Computed values

| formula | symmetry | case | method | remark | result | experiment |
|---|---|---|---|---|---|---|
| In2CrO4 | Fd-3m | - | r2SCAN | not the ground state | net magnetic moment μ 0.0 μB/atom | - |
| Ge2VSbS5 | P3m1 | - | SevenNet-0 (machine-learned potential) | doubtful: it includes the strain energy of another functional's geometry | ΔHf -0.3 eV per atom | - |
| Co6PtNi | P-6m2 | -1.6% uniaxial strain along [0001] | PBEsol | - | net magnetic moment μ 1.4 μB/atom | - |
| Co | I4/mmm | - | AM05 | - | net magnetic moment μ 1.7 μB/atom | Co (phase not stated): saturation moment per atom = 1.71 μB (bulk crystalline) |
| CrTiTaN3 | P-3m1 | - | LDA | - | density of states within about 0.4 eV of the Fermi energy 0.485 states/eV per atom; spin polarization near EF 3.21 %; largest on-site spin moment 1.697 μB | - |
| yttrium(III) chloride (YCl3) | P63/m | at a pressure of 3 GPa | rVV10 | - | calculated lowest direct band-gap energy E_dir 4.111 eV | - |
| L10 NiPt | P4/mmm | - | RPBE | - | net magnetic moment μ 0.6 μB/atom | Ni0.5Pt0.5 (alloy, Fm-3m): saturation moment per atom = 0.22 μB (average moment per atom) |
| Hf2CuAl3 | Cm | -1% biaxial strain in the (001) plane | PBE | - | density of states within about 0.2 eV of the Fermi energy 0.366 states/eV per atom | - |